Calculated properties

HSE06 predicts that zinc-blende BeS (F-43m) (+2% biaxial strain in the (001) plane) has a cell volume per atom of 14.6 Å³ per atom.

optB88-vdW predicts that monoclinic Sr2SnPbO6 (C2/m) has a cell volume per atom of 14.8 Å³ per atom.

PBEsol predicts that cubic VFeCoGa (F-43m) (-0.8% uniaxial strain along [001]) has a cell volume per atom of 11.3 Å³ per atom.

SevenNet-0+D3(BJ) (machine-learned potential) gives trigonal W2MoSe4Te2 (P3m1) (-0.75% biaxial strain in the (0001) plane) a cell volume per atom of 21.7 Å³ per atom.

r2SCAN+rVV10 predicts that trigonal Ni2Cu2In5Bi (P3m1) has a cell volume per atom of 18.9 Å³ per atom.

PET-OMat-S (machine-learned potential) predicts that monoclinic Sr2LuBiO6 (C2/m) (-0.8% biaxial strain in the (010) plane) has a cell volume per atom of 14.8 Å³ per atom.

r2SCAN+rVV10 predicts that orthorhombic Ni3AgCu2Al2 (Pmmm) has a cell volume per atom of 12.0 Å³ per atom.

PBEsol+U predicts that trigonal HgZn7S6Se2 (P3m1) has a cell volume per atom of 20.8 Å³ per atom.

HSE06 predicts that Ag3CrH6 (C2/m) has a cell volume per atom of 10.0 Å³ per atom.

PET-OMat-S (machine-learned potential) predicts that tetragonal CuAlTe2 (I-42d) (-1.5% uniaxial strain along [001]) has a cell volume per atom of 27.9 Å³ per atom.

r2SCAN predicts that monoclinic Ca2N2Br (C2/c) (-1% biaxial strain in the (010) plane) has a cell volume per atom of 17.9 Å³ per atom.

r2SCAN predicts that tetragonal Sr2ZrPt3Sb4 (P-4m2) (+1.2% biaxial strain in the (001) plane) has a cell volume per atom of 24.6 Å³ per atom.

r2SCAN+D3(BJ) predicts that monoclinic HfSe3 (P2_1/m) (-1% biaxial strain in the (001) plane) has a cell volume per atom of 23.1 Å³ per atom.

PBEsol predicts that tetragonal LiNa2VSe4 (I-42m) has a cell volume per atom of 24.6 Å³ per atom.

PBEsol gives rhombohedral KInO2 (R-3m) a cell volume per atom of 16.9 Å³ per atom.

PET-OMat-S (machine-learned potential) gives tetragonal Sr2MgPd4Sb3 (P-4m2) a cell volume per atom of 23.3 Å³ per atom.

MACE-MPA-0 (machine-learned potential) gives orthorhombic V2Cu3Pd3 (Fmmm) a cell volume per atom of 13.9 Å³ per atom.

HSE06 predicts that monoclinic HgCdZn2TeSe3 (Pm) has a cell volume per atom of 27.6 Å³ per atom.

r2SCAN predicts that InAl3AsSb3 (Amm2) has a cell volume per atom of 29.2 Å³ per atom.

r2SCAN+rVV10 gives Ga2B2N3As (P3m1) a cell volume per atom of 12.7 Å³ per atom.

PBEsol predicts that monoclinic Ge3SnSSe3 (Cm) has a cell volume per atom of 22.4 Å³ per atom.

r2SCAN gives MgZn6S6Se (R3m) a cell volume per atom of 20.4 Å³ per atom.

PBEsol predicts that cubic Rb3IrH6 (Fm-3m) (at 3 GPa) has a cell volume per atom of 14.5 Å³ per atom.

rev-vdW-DF2 gives monoclinic PtS2F2 (C2/m) (at 3 GPa) a cell volume per atom of 17.3 Å³ per atom.

HSE06 gives tetragonal Rb2MgGeS4 (I-42m) a cell volume per atom of 26.4 Å³ per atom.

PBEsol predicts that trigonal Sn3Ge2Si (P3m1) (-0.75% biaxial strain in the (0001) plane) has a cell volume per atom of 27.8 Å³ per atom.

HSE06 gives orthorhombic Pb4SSe2Te (F222) (+3% biaxial strain in the (110) plane) a cell volume per atom of 31.3 Å³ per atom.

PET-MAD-S 1.6+D3(BJ) (machine-learned potential) predicts that monoclinic CCl3F3Si (C2/m) has a cell volume per atom of 20.5 Å³ per atom. In experiments on it, the volume is 21.24 Å³/atom (diffraction).

r2SCAN+rVV10 predicts that tetragonal Y4RuNi3 (I4/mmm) (I4/mmm order with 50% unlike pairs) has a cell volume per atom of 19.0 Å³ per atom.

LDA predicts that tetragonal O (I4/mmm) (at 4 GPa, started as Fmmm) (remark: doubtful: the cell's symmetry or starting geometry may have kept it from a lower structure) has a cell volume per atom of 8.8 Å³ per atom.

HSE06 predicts that cubic Ca8Co (Fm-3m) (+1.5% uniaxial strain along [110]) has a cell volume per atom of 39.3 Å³ per atom.

BEEF-vdW gives HgZn4S2Te3 (R3m) (-1% biaxial strain in the (0001) plane) a cell volume per atom of 27.2 Å³ per atom.